{"compound": "BaPbHf2O6", "space_group": "No. 123", "system": "+5.4% shear strain between [100] and [001]", "method": "GGA-PBEsol", "remark": "doubtful", "average electron effective mass [m₀]": 0.86}
{"compound": "orthorhombic perovskite barium titanium oxide", "system": "-2.4% biaxial strain in the (001) plane", "method": "LDA", "computed energy band gap [eV]": 1.99, "observed": "BaTiO3 (P4mm): band gap 3.2 eV (undoped)"}
{"compound": "WMo2ReS8", "space_group": "No. 156", "system": "+0.75% biaxial strain in the (0001) plane", "method": "PBE+D3(BJ)", "lattice parameter a [Å]": 3.171, "c-axis lattice parameter [Å]": 23.93, "calculated density [g/cm^3]": 6.520, "average nearest-neighbor distance [Å]": 2.403, "shortest Mo–neighbor distance in the first coordination shell [Å]": 2.404, "distance from molybdenum to the furthest atom in its first coordination sphere [Å]": 2.406}
{"compound": "ordered Hf0.75Zr0.25O2", "space_group": "No. 2", "method": "GGA-PBE", "ΔHf [eV atom⁻¹]": -3.49}
{"compound": "ordered PbHf0.5Ti0.5O3", "space_group": "No. 25", "method": "PBE+U", "remark": "doubtful", "direction-averaged hole mass mh (harmonic mean) [m₀]": 0.571}
{"compound": "ThPb2", "space_group": "No. 129", "method": "PET-OMat-S (machine-learned potential)", "G_VRH [GPa]": 17.19, "polycrystalline Young's modulus (Hill) [GPa]": 46.95, "elastic stiffness coefficient c11 [GPa]": 89.03, "elastic stiffness coefficient c12 [GPa]": 70.38, "elastic stiffness coefficient c13 [GPa]": 22.71, "elastic stiffness coefficient c33 [GPa]": 115.7}
{"compound": "Pd3Fe", "space_group": "No. 221", "system": "on the lattice of Ni3Fe", "method": "optB88-vdW", "density of states within about 0.2 eV of the Fermi energy [states/eV per atom]": 0.915, "Fermi velocity averaged over the Fermi surface [10⁵ m/s]": 3.044, "spin polarization near EF [%]": -52.87, "max. atomic spin moment ms [Bohr magnetons]": 2.937, "observed": "unstrained Pd3Fe (Cu3Au type, Pm-3m): ordered moment 2.86 μB (for Fe)"}
{"compound": "Al4P3N", "space_group": "P-43m", "method": "LDA", "remark": "without LO-TO splitting", "highest optical phonon frequency at Γ [cm^-1]": 526}
{"compound": "Lu4IrAuAg2", "space_group": "No. 166", "system": "-1.2% uniaxial strain along [0001]", "method": "MACE-MPA-0 (machine-learned potential)", "E(ε) − E(0) [meV per atom]": 1.091, "applied uniaxial stress (σ > 0 for tension) [GPa]": -1.368}
{"compound": "ordered ScIn0.5Al0.5O3", "space_group": "No. 146", "system": "+1% biaxial strain in the (0001) plane", "method": "GGA-PBEsol", "computed energy band gap [eV]": 3.71}
{"compound": "niobium monophosphide (NbP)", "space_group": "No. 225", "method": "GGA-PBE", "calculated density [g/cm^3]": 6.312, "average nearest-neighbor distance [Å]": 2.535, "lattice parameter a [Å]": 5.070, "mean distance d_avg of the 6 nearest atoms from the P site [Å]": 2.535, "observed": "NbP (tetragonal, I41md): density 6.54 g/cm³ (theoretical density)"}
{"compound": "Fe2Ga", "space_group": "No. 65", "method": "MS2", "magnetic moment per atom [μB per atom]": 0.00}
{"compound": "Ba2SnTiO6", "space_group": "No. 225", "method": "PET-OMat-S+D3(BJ) (machine-learned potential)", "remark": "without LO-TO splitting", "highest optical phonon frequency at Γ [cm^-1]": 732}
{"compound": "TiZrSe2Te2", "system": "sheet, on the lattice of HfZrSe2Te2", "method": "GGA-PBE", "remark": "doubtful", "WF [eV]": 4.92}
{"compound": "RbAlF4", "space_group": "P4/mbm", "method": "r²SCAN", "lattice parameter a [Å]": 5.103, "c-axis lattice parameter [Å]": 6.290, "calculated density [g/cm^3]": 3.821, "average nearest-neighbor distance [Å]": 1.977, "minimum nearest-neighbour distance for Al [Å]": 1.766, "observed": "a = 5.125, c = 6.283 Å (diffraction)"}
{"compound": "TaSbSe5", "space_group": "No. 63", "method": "MACE-MPA-0 (machine-learned potential)", "cell volume per atom [Å³/atom]": 44.5}
{"compound": "Bi2Al4O9", "space_group": "Pbam", "system": "-0.75% biaxial strain in the (001) plane", "method": "LAK", "direction-averaged hole mass mh (harmonic mean) [m₀]": 1.813}
{"compound": "InGa3Se2S2", "space_group": "P3m1", "system": "+1.5% uniaxial strain along [1-100]", "method": "PBE+D3(BJ)", "remark": "without LO-TO splitting", "highest optical phonon frequency at Γ [cm^-1]": 317}
{"compound": "La3AlO6", "space_group": "No. 156", "method": "MACE-MPA-0 (machine-learned potential)", "cell volume per atom [Å³/atom]": 14.7}
{"compound": "NbZn2", "space_group": "No. 227", "method": "r²SCAN+SOC", "remark": "doubtful", "density of states at the Fermi level [states/eV per atom]": 0.339}
{"compound": "hafnium mononitride (HfN)", "space_group": "No. 187", "method": "GGA-PBEsol", "calculated density [g/cm^3]": 13.73, "average nearest-neighbor distance [Å]": 2.276, "lattice parameter a [Å]": 3.060, "c-axis lattice parameter [Å]": 2.872, "minimum nearest-neighbour distance for Hf [Å]": 2.276, "observed": "HfN (cubic, Fm-3m): density 13.94 g/cm³ (theoretical (X-ray) density)"}
{"compound": "InAlGaSb3", "space_group": "No. 8", "method": "PBEsol+D3", "computed energy band gap [eV]": 0.00}
{"compound": "Mn3Fe3Sn2", "space_group": "No. 187", "system": "+3% biaxial strain in the (0001) plane, other dimensions held", "method": "GGA-PBE", "remark": "doubtful: the cell may not be fully relaxed", "average nearest-neighbor distance [Å]": 2.593, "shortest Sn–neighbor distance in the first coordination shell [Å]": 2.746, "distance from tin to the furthest atom in its first coordination sphere [Å]": 2.829}
{"compound": "SiSSe", "space_group": "No. 156", "method": "PET-MAD-S 1.6+D3(BJ) (machine-learned potential)", "G_VRH [GPa]": 32.26, "polycrystalline Young's modulus (Hill) [GPa]": 79.80, "elastic stiffness coefficient c11 [GPa]": 174.5, "elastic stiffness coefficient c12 [GPa]": 52.60, "elastic stiffness coefficient c13 [GPa]": 7.07, "elastic stiffness coefficient c33 [GPa]": 57.02}
{"compound": "Ga4Al3P7", "space_group": "R3m", "system": "R3m order with 29% unlike pairs", "method": "LAK", "remark": "doubtful: it includes the strain energy of another functional's geometry", "ΔHf [eV atom⁻¹]": -0.66}
{"compound": "4H-zinc(II) sulfide", "method": "Stillinger-Weber (force field)", "lowest zone-centre optic mode frequency (negative when imaginary) [cm^-1]": 56.88}
{"compound": "manganese monosulfide (MnS)", "space_group": "No. 36", "system": "+1.5% shear strain between [100] and [010]", "method": "GGA-PBEsol", "max. atomic spin moment ms [Bohr magnetons]": 3.875, "E(ε) − E(0) [meV per atom]": 0.168, "shearing stress [GPa]": 0.180, "observed": "unstrained MnS (α, Fm-3m): ordered moment 5 μB (for Mn, 4.2 K)"}
{"compound": "ordered Ga0.5Al0.5Sb", "space_group": "No. 156", "method": "revPBE", "lowest zone-centre optic mode frequency (negative when imaginary) [cm^-1]": 46.58}
{"compound": "cuprous iodide (CuI)", "system": "nanosheet", "method": "HSE", "EA [eV]": 2.11}
{"compound": "Hf2ZrGeO8", "space_group": "Amm2", "method": "MACE-MPA-0 (machine-learned potential)", "cell volume per atom [Å³/atom]": 11.3}
{"compound": "ilmenite-type NaNbO3", "space_group": "R-3", "system": "-1% uniaxial strain along [11-20]", "method": "GGA-PBE", "E(ε) − E(0) [meV per atom]": 0.580, "applied uniaxial stress (σ > 0 for tension) [GPa]": -1.387}
{"compound": "Mn6AuGaC2", "space_group": "No. 123", "system": "-0.5% biaxial strain in the (100) plane", "method": "PW91", "remark": "doubtful: it includes the strain energy of another functional's geometry", "E(ε) − E(0) [meV per atom]": 1.330}